According to r2SCAN, hexagonal BaAu₅ in P6/mmm, hexagonal has a volume of 22.2 Å³ per atom. In experiments on BaAu5 (P6/mmm), the volume is 21.23 Å³/atom (diffraction).

At the PBE level, tetragonal TaTiC₂ in P4/mmm, tetragonal shows a volume of 10.7 Å³ per atom.

According to PET-OMat-S (machine-learned potential), PtS in P42/mmc (-0.75% uniaxial strain along [001]) has a volume of 19.0 Å³ per atom. Measurements on unstrained PtS (P42/mmc) find a volume of 18.36 Å³/atom (diffraction).

At the rSCAN level, wurtzite BP in P6₃mc, hexagonal (ε_biax = -1.2% in the (11-20) plane) shows a volume of 11.3 Å³ per atom. As measured, unstrained BP (F-43m) has a volume of 11.68 Å³/atom (diffraction).

At the r2SCAN level, ZrCoAs in F-43m shows a volume of 16.3 Å³ per atom.

At the AM05 level, trigonal HfTa₂C₃ in P-3m1, trigonal shows a volume of 11.3 Å³ per atom.

According to LDA, β-HgS in F-43m has a volume of 24.7 Å³ per atom. Experimentally, it has a volume of 25.05 Å³/atom (diffraction).

According to PBEsol, rocksalt CaSe in Fm-3m, cubic (uniaxially strained by +1% along [001]) has a volume of 25.4 Å³ per atom.

At the PBE level, LaRu2 in P6/mmm shows a volume of 23.1 Å³ per atom. As measured, LaRu2 (Fd-3m) has a volume of 19.05 Å³/atom (diffraction).

According to rev-vdW-DF2, B2 RhAl has a volume of 13.5 Å³ per atom.

At the PBE level, BN in F-43m (+3% uniaxial strain along [110]) shows a volume of 6.1 Å³ per atom. In the lab, unstrained BN (F-43m) shows a volume of 5.91 Å³/atom (diffraction).

At the PET-OMAD-S (machine-learned potential) level, NaCl-type YSb shows a volume of 28.6 Å³ per atom. Measurements on it find a volume of 29.28 Å³/atom (diffraction).

At the r2SCAN level, trigonal CaGaSiH in P3m1, trigonal (ε_biax = +1.5% in the (0001) plane) shows a volume of 17.4 Å³ per atom. In experiments on unstrained CaGaSiH (P3m1), the volume is 17.26 Å³/atom (diffraction).

According to PBEsol, Ti6AlInC2 in Fm-3m has a volume of 14.5 Å³ per atom.

At the PET-MAD-S 1.6 (machine-learned potential) level, delafossite ScCuO₂ in R-3m, rhombohedral shows a volume of 12.7 Å³ per atom. As measured, it has a volume of 12.75 Å³/atom (diffraction).

According to TPSS, tetragonal GaYN₂ in P-4m2, tetragonal has a volume of 14.8 Å³ per atom.

At the PBEsol level, Heusler ScPd2In in Fm-3m shows a volume of 17.1 Å³ per atom.

At the PET-OMat-S (machine-learned potential) level, tetragonal InAl₃P₄ in P-4m2, tetragonal shows a volume of 22.1 Å³ per atom.

According to r2SCAN, trigonal WSiC₂ in P3m1, trigonal has a volume of 11.6 Å³ per atom.

At the LDA level, tetragonal SrC₂ in I4/mmm, tetragonal shows a volume of 17.9 Å³ per atom. When it is measured, the volume is 19.09 Å³/atom (diffraction).

According to SevenNet-0 (machine-learned potential), B2 AlRu has a volume of 13.6 Å³ per atom. Experiment gives it a volume of 13.39 Å³/atom (diffraction).

At the r2SCAN level, trigonal Nb₂TiC₃ in P-3m1, trigonal shows a volume of 10.9 Å³ per atom.

According to MS2, cubic SrF₂ in Fm-3m, cubic has a volume of 16.3 Å³ per atom. Experiment gives it a volume of 15.54 Å³/atom (diffraction).

At the PET-OMAD-S (machine-learned potential) level, cubic Cu₃AgBr₄ in Pm-3m, cubic shows a volume of 19.6 Å³ per atom.